DFT results

At the HSE06 hybrid DFT level, InNbCu₄ (F4̄3m) shows a ΔH_f of 0.09 eV/atom. At the r²SCAN+rVV10 level, MoTeS₄ (P2/m) (biaxially strained by +3% in the (100) plane) shows a distance from tellurium to the furthest atom in its first coordination sphere of 2.651 Å and a strain along the (100) plane normal of -2.182 %. According to DFT (PBEsol), CsSrH₂F (P4/mmm) has a volume per atom of 21.8 Å³ per atom. According to HSE06 hybrid DFT, MgZr₄InC₂ (P6̄m2) has a DOS near E_F (about ±0.2 eV) of 0.423 states/eV per atom. At the DFT (PBEsol) level, LaRh₂Zn₃ (P6/mmm) (ε = +2% along [11̄00], all other strain components zero) shows a DOS near E_F (about ±0.2 eV) of 0.527 states/eV per atom, a strain energy E_s of 2.972 meV atom⁻¹ and a uniaxial stress (+ tensile, − compressive) of 2.711 GPa. At the WC level, Zr₃Ga (P6₃/mmc) shows a ΔH_f of -0.34 eV/atom. According to r2SCAN meta-GGA, InGaP₂ (C2/m) has a volume per atom of 18.7 Å³ per atom. At the r2SCAN meta-GGA level, ZnPb₃Sn₂Te₆ (C2/m) shows an average Zn-site bond length (6 nearest neighbors) of 2.991 Å. At the HSE06 hybrid DFT level, Cu4Zn2Si2Se5S3 (P1) (+6.75% shear strain between [001] and [100]) shows a calculated lowest direct band-gap energy E_dir of 2.047 eV. According to DFT-LDA, ZnSb₂ (Pna2₁) has a volume per atom of 29.8 Å³ per atom. According to HSE06+D3(BJ), Hf₂SnS₂Se₄ (P3m1) (-2% uniaxial strain parallel to [112̄0]) (remark: without LO-TO splitting) has a highest phonon wavenumber at q = 0 (without LO–TO splitting) of 351 cm^-1. According to r²SCAN+D4, Cd₂Hg₂ZnS₅ (R3m) has a volume per atom of 24.2 Å³ per atom. According to PET-OMat-S (machine-learned potential), eta-AuSn4 (Ccce) has a volume per atom of 26.4 Å³ per atom. Measurements on AuSn4 (Aea2) find a volume of 24.84 Å³/atom (diffraction). At the r2SCAN meta-GGA level, MnAl (Pm3̄m) (biaxially strained by +0.8% in the (110) plane) (remark: without LO-TO splitting) shows a highest phonon wavenumber at q = 0 (without LO–TO splitting) of 309 cm^-1. At the HSE06 hybrid DFT level, CsKPdC₂ (P3m1) shows a min. optical phonon freq. at Γ (imag. as negative) of 36.03 cm^-1. At the AM05 level, Sr2GaO4 (I4/mmm) (on the lattice of Sr2AlO4) (remark: doubtful: the average over energy may be far from the value at the Fermi level itself, and can even change the other way) shows a DOS near E_F (about ±0.2 eV) of 1.347 states/eV per atom. At the HSE06 hybrid DFT level, Ga₃BN₃As (P3m1) shows a ΔH_f of -0.41 eV/atom. At the RS-DDH level, Lu₂C₃N₆ (R3̄c) (-0.8% uniaxial strain parallel to [11̄00]) shows a calculated lowest direct band-gap energy E_dir of 6.426 eV. At the HSE06+D3(BJ) level, Sb₄AsPS₄ (Cm) shows a volume per atom of 22.0 Å³ per atom. At the SevenNet-0 (machine-learned potential) level, zinc-blende BP (F4̄3m) (sheared by +4.5% between the [110] and [001] axes) shows a strain energy E_s of 6.556 meV atom⁻¹ and a τ_shear of 3.972 GPa. According to r²SCAN+D3(BJ), Cr₂S₃Se (P3m1) (pressure: 6 GPa) (remark: doubtful: the gap is so narrow that the bands may be crossed or inverted) has a calculated VBM–CBM gap of 0.03 eV. At the r2SCAN meta-GGA level, In₂Al₄P₃Sb₃ (P3m1) (biaxially strained by -3% in the (112̄0) plane, cell otherwise fixed) (remark: without LO-TO splitting) shows a highest phonon wavenumber at q = 0 (without LO–TO splitting) of 471 cm^-1. According to HSE06 hybrid DFT, Ti₂N₂O (Cmc2₁) has a calculated VBM–CBM gap of 3.27 eV. According to r2SCAN meta-GGA, Ca₂AgInTe₄ (I4̄2m) has a conduction-band effective mass of 0.22 m0.